We ran PET-OMAD-S+D3(BJ) (machine-learned potential) on In3Se2S in No. 8 ((100) plane strained biaxially by +1%) and found that its average volume per atom is 27 Å³ per atom.
We ran PBEsol on Ta3SbS10 in No. 99 and found that its average volume per atom is 37 Å³ per atom.
When HfCr3N4 (hafnium chromium nitride) in No. 221 is calculated with PBEsol (remark: not the ground state), the average volume per atom is 10 Å³ per atom.
We ran PET-OMat-S (machine-learned potential) on ZnTa2O6 in P42/mnm (-2.4% uniaxial strain along [110]) and found that its average volume per atom is 12 Å³ per atom. Measurements on unstrained ZnTa2O6 (Pbcn) find a volume of 11.32 Å³/atom (diffraction).
When ordered Hf0.5Zr0.5N in No. 187 is calculated with PBEsol, the average volume per atom is 12 Å³ per atom.
When SrPbTi2O6 (strontium lead titanium oxide) in No. 121 ((001) plane strained biaxially by -0.5%) is calculated with PET-OMAD-S (machine-learned potential), the average volume per atom is 12 Å³ per atom.
When GaAl3P2Sb2 in P-4m2 (+3% biaxial strain in the (001) plane) is calculated with PBE, the average volume per atom is 26 Å³ per atom.
We ran PBEsol on SnWO5 (tin tungsten oxide) in No. 107 and found that its average volume per atom is 19 Å³ per atom.